indium gallium aluminum nitride (InGaAlN3) [P3m1, no. 156] | DFT-PBEsol | cell length a: 3.266 Å | c lattice constant: 16.08 Å | mass density: 5.668 g/cm^3 | avg. NN distance rNN: 1.947 Å | shortest Ga–neighbor distance in the first coordination shell: 1.921 Å | distance from Ga to its farthest first-shell neighbor: 1.986 Å
tantalum vanadium oxide (Ta3VO10) [Pm, no. 6] | DFT (LDA) | cell length a: 3.848 Å | cell length b: 3.753 Å | c lattice constant: 12.61 Å | mass density: 6.875 g/cm^3 | avg. NN distance rNN: 1.844 Å | angle β between the conventional lattice vectors a and c: 90.39 degrees
hafnium niobium oxide (HfNbO4) [R-3m, no. 166], uniaxial strain ∥ [0001]: +2.4% | DFT-r2SCAN | cell length a: 3.495 Å | c lattice constant: 17.90 Å | mass density: 8.823 g/cm^3 | avg. NN distance rNN: 2.157 Å | shortest Hf–neighbor distance in the first coordination shell: 2.160 Å | distance from Hf to its farthest first-shell neighbor: 2.231 Å
Ge5S2Se3 [C2/m], at 1.5 GPa | DFT-r2SCAN | cell length a: 12.87 Å | cell length b: 3.882 Å | c lattice constant: 9.491 Å | mass density: 5.344 g/cm^3 | avg. NN distance rNN: 2.708 Å | shortest S–neighbor distance in the first coordination shell: 2.684 Å
Pt2ZnSn [F-43m] | DFT-PBEsol | cell length a: 6.389 Å | mass density: 14.63 g/cm^3 | avg. NN distance rNN: 2.766 Å | shortest Sn–neighbor distance in the first coordination shell: 2.766 Å | distance from Sn to its farthest first-shell neighbor: 2.766 Å
barium cadmium phosphide (BaCd2P2) [P-3m1, no. 164] | DFT-PBEsol | cell length a: 4.374 Å | c lattice constant: 7.470 Å | mass density: 5.690 g/cm^3 | avg. NN distance rNN: 2.755 Å; vs expt.: a = 4.402 Å (powder, Guinier X-ray diffraction)
yttrium tantalum niobium oxide (Y2TaNbO8) [C2, no. 5], biaxially strained by +1.5% in the (010) plane | DFT-PBE | cell length a: 7.152 Å | cell length b: 10.94 Å | c lattice constant: 5.170 Å | mass density: 6.311 g/cm^3 | avg. NN distance rNN: 1.974 Å | shortest Nb–neighbor distance in the first coordination shell: 1.850 Å
strontium hafnium titanium oxide (Sr3HfTiO7) [I4mm, no. 107] | DFT-r2SCAN | cell length a: 4.018 Å | c lattice constant: 20.58 Å | mass density: 6.010 g/cm^3 | avg. NN distance rNN: 2.133 Å | shortest Sr–neighbor distance in the first coordination shell: 2.442 Å | distance from Sr to its farthest first-shell neighbor: 2.899 Å
cubic perovskite CsCdCl3 | DFT-PBE | cell length a: 5.325 Å | mass density: 3.868 g/cm^3 | avg. NN distance rNN: 2.883 Å | shortest Cl–neighbor distance in the first coordination shell: 2.662 Å | distance from Cl to its farthest first-shell neighbor: 2.662 Å; vs expt.: a = 5.2 Å (diffraction); CsCdCl3 (P63/mmc): density 3.96 g/cm³ (single crystal, measured density)
zinc sulfide (ZnS) [P63mc, no. 186], biaxially strained by -0.8% in the (0001) plane | DFT-r2SCAN | cell length a: 3.779 Å | c lattice constant: 50.02 Å | mass density: 4.185 g/cm^3 | avg. NN distance rNN: 2.323 Å | shortest Zn–neighbor distance in the first coordination shell: 2.323 Å | distance from Zn to its farthest first-shell neighbor: 2.332 Å; vs expt.: unstrained ZnS (16-layer polytype, P63mc): a = 3.82, c = 50.08 Å (diffraction); unstrained ZnS (phase not stated): density 4.05 g/cm³
A-type Lu2O3 [P-3m1, no. 164], uniaxial strain ∥ [0001]: +0.8% | DFT-PBE | cell length a: 3.558 Å | c lattice constant: 5.809 Å | mass density: 10.38 g/cm^3 | avg. NN distance rNN: 2.216 Å | shortest Lu–neighbor distance in the first coordination shell: 2.141 Å | distance from Lu to its farthest first-shell neighbor: 2.518 Å; vs expt.: unstrained Lu2O3 (cubic, Ia-3): density 9.42 g/cm³ (293 K)
KGe3P3 [Pmc21, no. 26] | DFT (LDA) | cell length a: 3.613 Å | cell length b: 8.916 Å | c lattice constant: 10.39 Å | mass density: 3.470 g/cm^3 | avg. NN distance rNN: 2.453 Å | shortest Ge–neighbor distance in the first coordination shell: 2.307 Å
hcp Ni [P63/mmc, no. 194] | DFT-PBEsol | cell length a: 2.449 Å | c lattice constant: 4.021 Å | mass density: 9.329 g/cm^3 | avg. NN distance rNN: 2.449 Å; vs expt.: a = 2.5, c = 4.09 Å (α, hcp); Ni (fcc, Fm-3m): density 8.8 g/cm³ (298 K)
h-BN [P63/mmc], +1.5% uniaxial strain along [1-100] | rev-vdW-DF2 | cell length a: 2.538 Å | c lattice constant: 6.590 Å | mass density: 2.263 g/cm^3 | avg. NN distance rNN: 1.455 Å | shortest B–neighbor distance in the first coordination shell: 1.455 Å | distance from B to its farthest first-shell neighbor: 1.467 Å; vs expt.: unstrained BN (h-BN, P63/mmc): density 2.27 g/cm³; unstrained BN (hexagonal, graphite-type, P63/mmc): a = 2.504 Å
zinc titanium tungsten oxide (ZnTiWO6) [Cm, no. 8] | DFT (LDA) | cell length a: 9.495 Å | cell length b: 3.697 Å | c lattice constant: 6.363 Å | mass density: 6.404 g/cm^3 | avg. NN distance rNN: 1.822 Å | angle β between the conventional lattice vectors a and c: 114.2 degrees
As, ultrathin sheet, +3% in-plane uniaxial strain perpendicular to the shortest lattice vector | DFT-PBEsol | cell length a: 3.685 Å | cell length b: 4.496 Å | avg. NN distance rNN: 2.458 Å | vertical height h between the lowest and highest atoms: 2.393 Å | shortest As–neighbor distance in the first coordination shell: 2.458 Å | distance from As to its farthest first-shell neighbor: 2.498 Å
AlHf2VO8 [I-4], +3.6% biaxial strain in the (001) plane | DFT-PBE | cell length a: 5.085 Å | c lattice constant: 10.19 Å | mass density: 7.095 g/cm^3 | avg. NN distance rNN: 1.879 Å | shortest V–neighbor distance in the first coordination shell: 1.769 Å | distance from V to its farthest first-shell neighbor: 1.769 Å
lithium gold antimonide (LiAu2Sb2) [I4/mmm, no. 139], at 2 GPa | DFT-PBE (remark: doubtful) | cell length a: 4.345 Å | c lattice constant: 12.83 Å | mass density: 8.832 g/cm^3 | shortest Au–neighbor distance in the first coordination shell: 2.802 Å | distance from Au to its farthest first-shell neighbor: 2.802 Å | ΔV/V: -5.838 %
indium aluminum nitride (InAlN2) [Cm, no. 8] | DFT-PBEsol | cell length a: 12.30 Å | cell length b: 3.298 Å | c lattice constant: 7.816 Å | mass density: 5.521 g/cm^3 | avg. NN distance rNN: 1.955 Å | angle β between the conventional lattice vectors a and c: 104.8 degrees
TiMoCoAu intermetallic [P4mm, no. 99], biaxially strained by +0.8% in the (001) plane | DFT-PBE | cell length a: 3.192 Å | c lattice constant: 5.934 Å | mass density: 10.98 g/cm^3 | avg. NN distance rNN: 2.633 Å | shortest Au–neighbor distance in the first coordination shell: 2.735 Å | distance from Au to its farthest first-shell neighbor: 3.192 Å
CoNiCu2 intermetallic [P4mm, no. 99], biaxially strained by -2.4% in the (001) plane | DFT (LDA) | cell length a: 2.389 Å | c lattice constant: 7.210 Å | mass density: 9.878 g/cm^3 | avg. NN distance rNN: 2.388 Å | shortest Cu–neighbor distance in the first coordination shell: 2.389 Å | distance from Cu to its farthest first-shell neighbor: 2.513 Å
Mn2PI [P3m1, no. 156] | rev-vdW-DF2 (remark: not the ground state) | cell length a: 4.015 Å | c lattice constant: 7.392 Å | mass density: 4.310 g/cm^3 | avg. NN distance rNN: 2.457 Å
Fe2CoNi intermetallic [Cm, no. 8] | DFT-PBE | cell length a: 8.394 Å | cell length b: 2.503 Å | c lattice constant: 4.377 Å | mass density: 8.393 g/cm^3 | avg. NN distance rNN: 2.481 Å | angle β between the conventional lattice vectors a and c: 99.43 degrees
tungsten molybdenum oxide (WMoO4) [Cm, no. 8], at 1 GPa | PBE+D3(BJ) | cell length a: 9.946 Å | cell length b: 2.821 Å | c lattice constant: 4.886 Å | mass density: 8.442 g/cm^3 | avg. NN distance rNN: 2.034 Å | shortest Mo–neighbor distance in the first coordination shell: 2.043 Å